DFT results

Compound & Space group & System & Method & Result & lab value \\
\hline
L12 CoPt$_3$ & - & uniaxially strained by -1% along [001] & PBEsol & density of states within about 0.2 eV of the Fermi energy 1.365 states/eV per atom; ⟨v$_F$⟩ 3.374 10⁵ m/s; degree of spin polarisation around E$_F$ -39.81 %; largest atomic spin magnetic moment 1.899 μB; magnetocrystalline anisotropy energy (positive for an easy axis) -0.067 meV per atom; uniaxial magnetocrystalline anisotropy constant K$_u$ (positive for easy axis) -0.763 MJ/m³ & CoPt3 (phase not stated): magnetic anisotropy constant = 0.38 MJ/m³ (uniaxial perpendicular Ku, polycrystalline MBE film grown on silica at 300 C); unstrained CoPt3 (Pm-3m): ordered moment = 1.64 μB (for Co, polarized neutron diffraction) \\
NiCo6Al & P4/mmm & - & LDA & density of states within about 0.2 eV of the Fermi energy 1.503 states/eV per atom; degree of spin polarisation around E$_F$ -66.44 %; largest atomic spin magnetic moment 1.558 μB & - \\